DFT results

Formula	Symmetry	experiment	Theory	Result
CoVGe	Pnma	-	r2SCAN	electronic density of states near the Fermi level (within about 0.4 eV) 0.776 states/eV per atom
VTa2O6	P-31m	VTa2O6 (P42/mnm): volume = 11.05 Å³/atom (diffraction)	PET-OMat-S (machine-learned potential)	mean atomic volume 12 A^3/atom